At the PET-OMAD-S (machine-learned potential) level, tetragonal Zn3STe2 in I-4m2 shows an elastic stiffness constant C44 of 34.42 GPa, a Poisson's ratio (Voigt–Reuss–Hill average) of 0.292, a polycrystalline P-wave velocity of 4.116 km s⁻¹, an aggregate shear-wave velocity VS of 2.231 km s⁻¹ and a Debye temperature from elastic constants of 253.9 K.
According to PET-OMat-S (machine-learned potential), rhombohedral PtSnO2 in R-3m has an elastic stiffness constant C44 of 17.02 GPa, a Poisson's ratio (Voigt–Reuss–Hill average) of 0.413, a polycrystalline P-wave velocity of 3.813 km s⁻¹, an aggregate shear-wave velocity VS of 1.467 km s⁻¹ and a Debye temperature from elastic constants of 200.3 K.
At the DFT-PBEsol level, Ag shows an elastic stiffness constant C44 of 53.58 GPa, a free-carrier plasma energy averaged over all directions of 9.194 eV, a bulk resistivity × MFP, directional mean of 8.367 10⁻¹⁶ Ω m², a Poisson's ratio (Voigt–Reuss–Hill average) of 0.366, a polycrystalline P-wave velocity of 3.929 km s⁻¹ and an aggregate shear-wave velocity VS of 1.809 km s⁻¹. When Ag (Fm-3m) is measured, the C44 is 46 GPa (cubic, single crystal, 298 K), the plasma energy is 9 eV (approximate, Drude plasma energy), the Poisson's ratio is 0.38 (298 K), the longitudinal speed of sound is 3.6 km/s (isotropic) and the transverse speed of sound is 1.61 km/s (polycrystal, 295 K).
At the PET-OMAD-S (machine-learned potential) level, tetragonal RhNiAl2 in P4/mmm shows an elastic stiffness constant C44 of 112.4 GPa, a Poisson's ratio (Voigt–Reuss–Hill average) of 0.316, a polycrystalline P-wave velocity of 6.122 km s⁻¹, an aggregate shear-wave velocity VS of 3.173 km s⁻¹ and a Debye temperature from elastic constants of 456.1 K.